Calculated properties

compound; space group; system; method; calculated band gap [eV]; experiment
Ti2SiGe; -; (010) film, about 7 Å thick (on the ordered crystal's own axes); rev-vdW-DF2; 0.00; -
ordered Zr0.5Ti0.5O2; P2/c; (001) facet, thickness t = 10.3 Å; HSEsol; 3.78; bulk Zr0.5Ti0.5O2 (alloy, Pbcn): band gap = 3.65 eV (diffuse reflectance at room temperature)